Formula	Space group	System	experimental value	Functional	Remark	Volume [Å³ per atom]
OsSbS	P2_1/c	under uniaxial strain of +1.5% in the [100] direction	-	PBEsol	-	19
lead cadmium telluride PbCdTe2	C2/m	biaxial ε∥ = -1.5%, (001) plane	-	PBEsol	-	30
intermetallic SrMg2	Cmcm	-	SrMg2 (P63/mmc): volume = 31.40 Å³/atom (diffraction)	PBE	-	32
Bi (elemental bismuth)	P6_3/mmc	-	Bi (R-3m): volume = 35.39 Å³/atom (diffraction)	SevenNet-l3i5 (machine-learned potential)	-	31
Ga3Al3As5Sb	P3m1	biaxial ε∥ = +1%, (0001) plane	-	PBEsol	-	24
InGaAlP3	Cm	+1% uniaxial strain along [010]	-	GFN1-xTB (tight binding)	-	23
Zr4Cr3N7	C2/m	-1% uniaxial strain along [100]	-	PBEsol	-	11
ordered Ge0.75Sn0.25	P-4m2	-	-	TPSS	-	27
gold mercury lead arsenide AuHgPbAs2	Cm	-	-	PBEsol	-	24
2H-tungsten(IV) selenide	P6_3/mmc	-	volume = 20.15 Å³/atom (diffraction)	LDA	-	19
Ti4AlN3	P63/mmc	-2% biaxial strain in the (0001) plane	unstrained Ti4AlN3 (P63/mmc): volume = 11.33 Å³/atom (diffraction)	PET-MAD-S 1.6 (machine-learned potential)	-	11
Li2O (lithia)	Fm-3m	pressure: 12 GPa	Li2O (Fm-3m) at ambient pressure: volume = 8.23 Å³/atom (diffraction)	PET-MAD-S 1.6 (machine-learned potential)	-	7
sodium bismuth selenide NaBiSe2	P4/mmm	-	-	MACE-MPA-0 (machine-learned potential)	-	26
intermetallic Cu6ZnBi	Pmm2	biaxial ε∥ = +2%, (010) plane	-	r2SCAN	-	14
FeSb	P63/mmc	-	-	PBEsol	not the ground state	17
indium gallium aluminum antimonide In2GaAlSb4	Cm	-	-	PBEsol	-	32
zinc-blende ZnS	F-43m	-	volume = 19.09 Å³/atom (diffraction)	PET-OMat-S+D3(BJ) (machine-learned potential)	-	19
barium mercury zinc oxide Ba2HgZnO4	P4/mmm	biaxial ε∥ = -2%, (001) plane	-	PBE+D3	-	18
Ag2Co2TeO6	C2/m	-	-	PBE+U	-	14
rock-salt palladium monohydride	-	biaxial ε∥ = +0.8%, (001) plane	unstrained PdH (Fm-3m): volume = 8.52 Å³/atom (diffraction)	WC	-	9
BiSe (bismuth monoselenide)	Fm-3m	pressure: 1 GPa	BiSe (Fm-3m) at ambient pressure: volume = 26.87 Å³/atom (diffraction)	PBEsol	-	28
potassium cobalt bismuth oxide KCo4BiO7	Cmc2_1	-	-	PBE+U	-	14
L10 iron platinum	P4/mmm	-	volume = 13.80 Å³/atom (diffraction)	EAM (force field)	-	13
strontium titanium tantalum oxide Sr2TiTaO6	P4/mmm	-	-	SevenNet-0 (machine-learned potential)	-	13
ZnSnPAs	I2_12_12_1	-	-	SevenNet-l3i5 (machine-learned potential)	-	25
rubidium potassium copper oxide RbKCu2O4	Amm2	biaxial ε∥ = -1.6%, (001) plane	-	MACE-MPA-0+D3(BJ) (machine-learned potential)	doubtful: it relaxed to a cell whose proportions differ from the given one's by over 8%	18
inverse perovskite Ba3PbO	-	-	volume = 32.54 Å³/atom (diffraction)	CHGNet 0.3.0 (machine-learned potential)	-	34
Al6Se7	P21/m	-	-	PET-OMat-S (machine-learned potential)	-	22
Cd2HgSeTe2	P3m1	+0.75% biaxial strain in the (0001) plane	-	PET-MAD-S 1.6 (machine-learned potential)	-	34
IrPt3	P4/mmm	-	-	WC	-	15
intermetallic Co2PtPd	Pmmm	AFM stacking of FM (001) layers	-	PBE	-	13
TiSiO4	F-43m	+1.5% biaxial strain in the (001) plane	-	SevenNet-0+D3(BJ) (machine-learned potential)	-	21